Computed values

Within GGA-PBEsol, CdY2SiO6 in R-3 is found to have a cell volume per atom of 11.6 Å3/atom. Within r²SCAN, CsNaY2Se4 in #187 is found to have a cell volume per atom of 29.2 Å3/atom. Ca3In6Bi2Sb in C2/m was studied in r2SCAN+SOC, where its cell volume per atom equals 27.8 Å3/atom. TaWV2Ge2 in #99 was studied in OFR2, where its cell volume per atom equals 14.7 Å3/atom. Within r²SCAN, Y2CoZnC in P4/mmm is found to have a cell volume per atom of 17.9 Å3/atom. Sr2ZnAsBi in #36 was studied in N12, where its cell volume per atom equals 30.3 Å3/atom. Au3InSb2 in #139 was studied in PET-OMat-S (machine-learned potential), where its cell volume per atom equals 23.9 Å3/atom. CaAl2C2 in #164 (at p = 8 GPa) was studied in GGA-PBEsol, where its cell volume per atom equals 12.2 Å3/atom. Within r²SCAN, aluminum in #139 is found to have a cell volume per atom of 16.3 Å3/atom. As measured, Al (Fm-3m) has a volume of 16.60 Å³/atom (diffraction). Within r²SCAN, TaWN2 in P-6 is found to have a cell volume per atom of 11.2 Å3/atom. Within B1WC, silica in #182 is found to have a cell volume per atom of 16.0 Å3/atom. Measurements on SiO2 (P3221) find a volume of 12.58 Å³/atom (298 K, diffraction). Within HSE06+D3(BJ), TiSn3S6Te2 in #156 ([11-20] axis strained uniaxially by -3%) is found to have a cell volume per atom of 22.4 Å3/atom. La2Cu2GeSn in P-6m2 was studied in DFT-LDA, where its cell volume per atom equals 22.1 Å3/atom. Pb3SnSe4 in #123 was studied in r2SCAN+SOC, where its cell volume per atom equals 28.8 Å3/atom. Within r²SCAN, Mg3Cd5S5Te3 in P3m1 is found to have a cell volume per atom of 28.0 Å3/atom. Within PET-OMAD-S (machine-learned potential), ordered Ba0.75Sr0.25Sn2 in #31 is found to have a cell volume per atom of 33.9 Å3/atom. Within r²SCAN, Hf3AgCu2 in #123 is found to have a cell volume per atom of 17.6 Å3/atom. MoZr2C3 in #156 was studied in OFR2, where its cell volume per atom equals 15.0 Å3/atom. NiAs-type PtSn in P63/mmc (+1.5% biaxial strain in the (0001) plane) was studied in revTPSS, where its cell volume per atom equals 20.3 Å3/atom. In the lab, unstrained PtSn (P63/mmc) shows a volume of 19.81 Å³/atom (diffraction). Ag2CdZrS4 in I-42m (-0.5% biaxial strain in the (100) plane) was studied in PET-MAD-S 1.6 (machine-learned potential), where its cell volume per atom equals 24.5 Å3/atom. InAlGa2PSb3 in #8 was studied in PET-OMat-S (machine-learned potential), where its cell volume per atom equals 29.1 Å3/atom. AgYSSe in #160 was studied in HSE, where its cell volume per atom equals 22.9 Å3/atom. Within r2SCAN+rVV10, GeBi4Te7 in #164 is found to have a cell volume per atom of 33.5 Å3/atom. Na2AcLuTe4 in P2/m was studied in MACE-MPA-0+D3(BJ) (machine-learned potential), where its cell volume per atom equals 31.6 Å3/atom. Mo3Al5 in #65 was studied in MS2, where its cell volume per atom equals 15.0 Å3/atom. Within WC, antiperovskite Li3SeH is found to have a cell volume per atom of 12.2 Å3/atom. Within r²SCAN, RbKBr2F2 in #63 (+3% (100) biaxial strain) is found to have a cell volume per atom of 26.4 Å3/atom. Within GFN1-xTB (tight binding), ordered Al0.75In0.25As in #215 (at p = 3 GPa) is found to have a cell volume per atom of 21.7 Å3/atom. Au2NiIn in #139 was studied in optB88-vdW, where its cell volume per atom equals 17.0 Å3/atom. CaC2N2Se2 in #15 ([010] axis strained uniaxially by +1.2%) was studied in HSE, where its cell volume per atom equals 19.4 Å3/atom. Within AM05, Pt4Al3GaGe4 in #215 is found to have a cell volume per atom of 17.3 Å3/atom. Within rVV10, aluminum monoxide in #44 is found to have a cell volume per atom of 15.0 Å3/atom.